At the PET-OMat-S (machine-learned potential) level, N5NbTi4 [R-3m, No. 166] shows an E_form of -1.6 eV/atom.
According to PBE, W4Ge3Si5 [Cm] has a DOS near E_F (about ±0.4 eV) of 0.191 states/eV per atom.
According to PBE, Al2AsP [R3m] has a direction-averaged hole mass m_h (harmonic mean) of 0.275 m_e.
At the PBE level, CuSn4 [Ccce, No. 68] (+3% biaxial strain in the (010) plane) shows a lattice constant a of 6.602 Å, a length of lattice vector b of 11.57 Å, a unit cell dimension c of 6.588 Å, a density of 7.103 g/cm3, an average nearest-neighbor distance ⟨d_NN⟩ of 2.816 Å and a minimum first-shell distance around Sn of 2.816 Å.
According to PBEsol, InO7ScSi2 [C2, No. 5] (+2.25% shear strain between [010] and [001]) has a direction-averaged hole mass m_h (harmonic mean) of 2.198 m_e, an E(ε) − E(0) of 1.579 meV/atom and a tangential stress of 1.893 GPa.
At the PET-OMat-S (machine-learned potential) level, Be12Hf [I4/mmm] shows a stiffness matrix element C44 of 122.7 GPa, a ν_VRH of 0.105, a v_L (polycrystal) of 8.492 km/s, a polycrystalline transverse sound velocity of 5.642 km/s and a Debye temperature (elastic) of 884.1 K.
At the r2SCAN level, an atomically thin sheet of MoSe4Ta (+2% uniaxial strain in its plane, at right angles to a shortest lattice vector, other dimensions held) shows an average nearest-neighbor distance ⟨d_NN⟩ of 2.565 Å, a thickness between the outermost atoms of 3.302 Å, a minimum first-shell distance around Se of 2.556 Å and a d_max from Se to its first coordination shell of 2.609 Å.
Measurements on Ga3AlN4 (alloy, P63mc) find a band gap of 3.95 eV (film, 106 nm, 300 K, spectroscopic ellipsometry). According to HSE06@PBE, Ga3AlN4 [Pm] (+1.2% uniaxial strain along [010]) has a theoretical E_g (direct) of 3.678 eV.
At the PBEsol level, AsO8PSc2 [I-4m2, No. 119] (-1.5% biaxial strain in the (001) plane) shows a V/N of 11 Å³ per atom.
At the PBEsol level, Mg4Sb4SrYb [P2/m, No. 10] shows a lowest Γ-point phonon frequency excluding acoustic modes (imaginary reported as negative) of 59.31 1/cm.
At the r2SCAN level, Hf2ZrTiO8 [P-42m] shows a lattice constant a of 5.039 Å, a unit cell dimension c of 5.062 Å, a density of 8.063 g/cm3, an average nearest-neighbor distance ⟨d_NN⟩ of 1.992 Å, a minimum first-shell distance around Zr of 2.115 Å and a d_max from Zr to its first coordination shell of 2.305 Å.
According to HSE06@PBE, cubic cesium lead fluoride has a theoretical bandgap of 3.7 eV.
At the PBE level, GeRu4Si3 [R3, No. 146] shows an E_form of -0.5 eV/atom.
At the r2SCAN+rVV10 level, Cr2I2OS [Pmm2, No. 25] (at 2 GPa) shows a V/N of 22 Å³ per atom.
At the revPBE level, B4C4HfSr [P4/m, No. 83] shows a DOS near E_F (about ±0.2 eV) of 0.089 states/eV per atom.
According to MACE-MPA-0 (machine-learned potential), Ti3VO8 [P-4m2] (-1.5% uniaxial strain along [001]) has a V/N of 12 Å³ per atom.
According to MACE-MPA-0 (machine-learned potential), Hf3O9PbSr2 [P4/mmm, No. 123] has a stiffness matrix element C44 of 77.70 GPa, a ν_VRH of 0.265, a v_L (polycrystal) of 5.937 km/s, a polycrystalline transverse sound velocity of 3.358 km/s and a Debye temperature (elastic) of 458.6 K.
At the PET-OMAD-S (machine-learned potential) level, LaLiO6Ti2 [I-42m, No. 121] (at 3 GPa) shows a V/N of 11 Å³ per atom.
At the CHGNet 0.3.0 (machine-learned potential) level, TiW [Cmmm, No. 65] (remark: without LO-TO splitting) shows a highest Γ-point phonon frequency of 175 1/cm.
At the revPBE level, BiFeS3 [R3m, No. 160] (at 4 GPa) shows a DOS near E_F (about ±0.2 eV) of 0.568 states/eV per atom, a spin polarization around the Fermi energy of -43.31 % and a highest spin magnetic moment among all atomic sites of 1.837 μB.
At the HSE06@PBE level, beryllium bromide [Ibam, No. 72] shows a theoretical bandgap of 6.5 eV.
According to MACE-MPA-0 (machine-learned potential), Al2AsSb [R3m, No. 160] (-0.75% biaxial strain in the (0001) plane) (remark: without LO-TO splitting) has a highest Γ-point phonon frequency of 336 1/cm.
Experiment gives unstrained AsKMg (P4/nmm) a = 4.546, c = 7.716 Å. At the PBE level, AsKMg [P4/nmm, No. 129] (-1.5% biaxial strain in the (100) plane) shows a unit cell dimension c of 7.750 Å, a density of 2.856 g/cm3, an average nearest-neighbor distance ⟨d_NN⟩ of 2.961 Å, a minimum first-shell distance around K of 3.463 Å, a d_max from K to its first coordination shell of 3.605 Å and a perpendicular strain ε_⊥ along the (100) normal of 0.564 %.
According to SevenNet-0 (machine-learned potential), La3NbO14TaY3 [P1, No. 1] (-0.8% biaxial strain in the (001) plane) has a V/N of 14 Å³ per atom.
At the rev-vdW-DF2 level, BrCdPZn [R3m, No. 160] (on the lattice of MnZnPBr) shows a DOS near E_F (about ±0.2 eV) of 0.163 states/eV per atom and a ⟨v_F⟩ of 5.686 10⁵ m/s.
Experimentally, unstrained PPd3 (Pnma) has a volume of 14.35 Å³/atom (diffraction). According to PET-OMAD-S (machine-learned potential), cementite-type PPd3 (+1.6% uniaxial strain along [010]) has a V/N of 14 Å³ per atom.
In the lab, unstrained NiO (rhombohedral, R-3m) shows an ordered moment of 2 μB (for Ni, neutron diffraction). In the lab, unstrained NiO (rocksalt, Fm-3m) shows a hole mass of 6 m_e. According to revPBE, nickel(II) oxide [R-3m, No. 166] (-1.2% uniaxial strain along [0001]) has a direction-averaged hole mass m_h (harmonic mean) of 1.082 m_e and a highest spin magnetic moment among all atomic sites of 1.341 μB.
Experiment gives SiO2 (P42/mnm) a C33 of 776 GPa (stishovite (rutile structure), 298 K), a C44 of 252 GPa (stishovite (rutile structure), 298 K), a Poisson's ratio of 0.217 (stishovite, 298 K, isotropic aggregate average from single-crystal elastic constants), a longitudinal speed of sound of 11.7 km/s (stishovite, 298 K, isotropic average from elastic moduli), a transverse speed of sound of 7.174 km/s (polycrystal, ultrasonic) and a Debye temperature of 1152 K (stishovite, 298 K). According to r2SCAN+D3(BJ)-ATM, rutile-type silica has a stiffness matrix element C33 of 772.9 GPa, a stiffness matrix element C44 of 260.4 GPa, a ν_VRH of 0.208, a v_L (polycrystal) of 12.03 km/s, a polycrystalline transverse sound velocity of 7.307 km/s and a Debye temperature (elastic) of 1214 K.
At the optB88-vdW level, CaMoTe2Cl [I-4m2] shows a DOS near E_F (about ±0.2 eV) of 0.813 states/eV per atom.
According to PET-MAD-S 1.6+D3(BJ) (machine-learned potential), marcasite iron(II) disulfide (-0.8% uniaxial strain along [001]) has a lowest Γ-point phonon frequency excluding acoustic modes (imaginary reported as negative) of 202.2 1/cm.
According to PBEsol, Al2N2Sc3Ta3 [Amm2, No. 38] (+3% uniaxial strain along [100], other dimensions held) has a DOS near E_F (about ±0.2 eV) of 0.621 states/eV per atom, an E(ε) − E(0) of 10.79 meV/atom and a uniaxial stress (+ tensile, − compressive) of 7.343 GPa.
According to rigid-ion Morse (force field), titanium orthosilicate [I4_1md, No. 109] (+0.75% biaxial strain in the (100) plane) has a V/N of 10 Å³ per atom.